Benchmark for MgCo6P4 (P-6m2)

Lattice constant c
- expt.: 3.38 Å (diffraction)
- calculated, r²SCAN: 3.337 Å
- calculated, PBEsol: 3.327 Å
- calculated, PBE: 3.356 Å

Volume
- expt.: 11.62 Å³/atom (diffraction)
- calculated, PET-OMAD-S (machine-learned potential): 11.01 Å³/atom
- calculated, LAK: 11.4 Å³/atom
- calculated, r2SCAN+rVV10: 11.04 Å³/atom
- calculated, r²SCAN: 11.16 Å³/atom
- calculated, PET-OMat-S (machine-learned potential): 11.37 Å³/atom
- calculated, HSE06: 10.88 Å³/atom
- calculated, PBEsol: 11.01 Å³/atom
- calculated, LDA: 10.8 Å³/atom
- calculated, MACE-MPA-0 (machine-learned potential): 11.28 Å³/atom
- calculated, PBE: 11.39 Å³/atom
- calculated, vdW-DF3-opt2: 11.21 Å³/atom

Lattice constant a
- expt.: 6.609 Å (X-ray diffraction)
- calculated, PBE: 6.563 Å
- calculated, r²SCAN: 6.496 Å
- calculated, PBEsol: 6.484 Å